Computed values

tetragonal Ge1 Se4 Sn1 [P$\bar{4}$2c, tetragonal] by PET-MAD-S 1.6 (machine-learned potential) → Voigt–Reuss–Hill shear modulus 11.52 GPa, VRH Young's modulus 29.80 GPa, C$_{11}$ 36.84 GPa, C$_{12}$ 8.98 GPa, C$_{13}$ 24.37 GPa, C$_{33}$ 38.89 GPa
MgAgSb [F-43m] by PET-OMAD-S (machine-learned potential) → Voigt–Reuss–Hill shear modulus 15.12 GPa, VRH Young's modulus 41.95 GPa, C$_{11}$ 69.08 GPa, C$_{12}$ 58.22 GPa, C$_{44}$ 29.11 GPa, maximum zone-centre phonon frequency ω$_{max}$ of the modelled cell 194.4 cm^-1 [experimental value: MgAgSb (I-4c2): Young's modulus 55 GPa (polycrystal, nanostructure, indentation)]